First-principles data

- Ga4NP2Sb [P3m1, no. 156]: r2SCAN+SOC electronic density of states near the Fermi level (within about 0.2 eV) 0.087 states/eV per atom
- In2P2S2Te3Se3 [P1]: r2SCAN electron band mass 0.66 m₀
- rhombohedral BiFeO3 [R3c], +2% biaxial strain in the (10-10) plane: HSE06 unit-cell parameter c 14.26 Å, calculated density 8.073 g/cc, average nearest-neighbor distance 1.986 Å, shortest O–X distance (X in the first shell) 1.933 Å, longest center-to-vertex distance in the O coordination polyhedron 2.690 Å, lattice strain perpendicular to the (10-10) planes -1.441 %; vs observed: unstrained BiFeO3 (R3c): density 8.31 g/cm³ (polycrystal, pycnometer); unstrained BiFeO3 (R3c): a = 5.58, c = 13.857 Å (powder X-ray diffraction)
- YRuIr [Imma], -3% biaxial strain in the (001) plane: r2SCAN+SOC electronic density of states near the Fermi level (within about 0.2 eV) 0.899 states/eV per atom, strain-induced change in total energy 22.26 meV per atom, avg. in-plane stress (+ = tension) -6.749 GPa
- CdHgS2 [R3m], at 4.5 GPa: HSE06 volume 24.1 Å^3/atom
- Ca3Se2Te [P-3m1, no. 164], pressurized to 2 GPa: LDA calculated minimum direct energy gap 2.061 eV
- arsenopyrite-type FeAsTe: LDA+U volume 17.2 Å^3/atom
- NbAuAl2 [P4/mmm, no. 123]: PBEsol frequency of the lowest Γ-point optical mode (negative values denote imaginary frequencies) 84.97 cm-1
- CuSnF6 [P-1, no. 2]: HSE06 maximum site-projected spin moment 0.868 μB
- MgPd5 [Cmmm, no. 65], pressurized to 1.5 GPa: PBEsol electronic density of states near the Fermi level (within about 0.2 eV) 1.025 states/eV per atom
- CsCl-type LiPd: PET-MAD-S 1.6 (machine-learned potential) (remark: without LO-TO splitting) highest-frequency Γ mode without LO–TO splitting 379 cm-1
- Rb2NaLiSe2 [P-4m2, no. 115], in the unit cell of Rb2NaLiS2: LDA calculated minimum direct energy gap 2.491 eV
- alpha-tin monosulfide [Pnma, no. 62]: HISS frequency of the lowest Γ-point optical mode (negative values denote imaginary frequencies) 41.28 cm-1
- Rb2NaTcO4 [I-4, no. 82]: PBEsol shear modulus (VRH average) 16.85 GPa, Young's modulus E in the Hill approximation 43.71 GPa, elastic constant C11 84.20 GPa, elastic constant C12 25.29 GPa, elastic constant C13 24.46 GPa
- LiCd2GaTe4 [I-42m, no. 121], pressurized to 6 GPa: N12 average ε∞ 7.785, directionally averaged long-wavelength refractive index 2.790, ne − no 0.045
- beta-silicon nitride, strained +2.25% in shear between [0001] and [1-100]: PBEsol frequency of the lowest Γ-point optical mode (negative values denote imaginary frequencies) 174.1 cm-1, average ε∞ 4.320, directionally averaged long-wavelength refractive index 2.079; vs observed: unstrained Si3N4 (P63/m): electronic permittivity 4; unstrained Si3N4 (β, P63/m): refractive index 2.02 (single crystal, at 589 nm, in the basal plane, immersion)